Simulation summary

In the lab, Al0.5In0.5P (alloy, F-43m) shows an electron mobility of 400 cm²/(V s) (1e+17 carriers per cm³, 300 K, n-type, Se-doped). PBEsol on HSE06 bands+SOC gives AlInP2 (P3m1, No. 156) (-1.6% (0001) biaxial strain) an electron mobility at 300 K (mean over directions) of 177.2 cm²/(V s), an electron mobility at 300 K (in the strained plane, on average) of 168.3 cm²/(V s), an electron mobility at 300 K (normal to the strained plane) of 195.2 cm²/(V s), a hole mobility at 300 K (mean over directions) of 159.9 cm²/(V s), a hole mobility at 300 K (in the strained plane, on average) of 202.2 cm²/(V s) and a hole mobility at 300 K (normal to the strained plane) of 75.48 cm²/(V s).

B3PW91 gives antiperovskite BPbSc3 a calculated band gap of 0.0 eV.

DFT-LDA gives HfAu2In (Fm-3m) a density of states within about 0.2 eV of the Fermi level of 0.305 states/eV per atom and a mean Fermi velocity of 8.036 10⁵ m/s.

Measurements on AlGeLa (I41md) at ambient pressure find a volume of 23.23 Å³/atom (diffraction). PET-OMat-S (machine-learned potential) predicts that AlGeLa (I4_1md, No. 109) (at a pressure of 0.5 GPa) has a volume of 23 Å³ per atom.